First-principles data

γ-molybdenum monocarbide, at 12 GPa / DFT-PBE / volume 10.1 Å³/atom
wurtzite ZnTe (space group P63mc) / MACE-MPA-0 (machine-learned potential) / volume 29.9 Å³/atom; vs observed: volume 27.59 Å³/atom (diffraction)
In4P3As (space group Amm2), -1% uniaxial strain along [001] / GFN1-xTB (tight binding) / volume 26.9 Å³/atom
hcp titanium / revPBE / volume 17.8 Å³/atom; vs observed: volume 17.66 Å³/atom (diffraction)
WMoS2Te2 (space group P-6m2, No. 187), at 6 GPa / PBE+D3(BJ) / volume 18.8 Å³/atom
Cu2GaAlO4 (space group P2/m, No. 10), at 10 GPa / PBE+D3 / volume 10.1 Å³/atom
HfO2 (space group Pca21) / DFT-PBEsol / volume 11.1 Å³/atom; vs observed: HfO2 (P21/c): volume 11.53 Å³/atom (diffraction)
Mo3Ir (space group Pm-3n, No. 223), (110) biaxial strain, ε = +1.5% / PET-OMat-S (machine-learned potential) / volume 15.7 Å³/atom
Ba2ZrTiO6 (space group P4/mmm, No. 123), (001) biaxial strain, ε = -1.5% / rigid-ion Morse (force field) / volume 13.5 Å³/atom
HfZr2TiSi4 (space group Pmm2), at 6 GPa / DFT-PBEsol / volume 16.0 Å³/atom
KAlMo2O8 (space group P-3m1), at 1.5 GPa / DFT-PBEsol / volume 15.1 Å³/atom
NaAgTe (space group Pnma, No. 62), at 8 GPa / DFT-PBE / volume 21.9 Å³/atom
trizinc diantimonide (Zn3Sb2) (space group Pn-3m, No. 224) / DFT-r2SCAN / volume 24.8 Å³/atom
CoAl3 (space group P4/mmm) / MEAM (force field) / volume 14.1 Å³/atom
1T-hafnium diselenide (space group P-3m1, No. 164), (0001) biaxial strain, ε = +1% / PBE+rVV10L / volume 25.8 Å³/atom
Sr2TiHfO6 (space group P4/mmm) / DFT (LDA) / volume 12.5 Å³/atom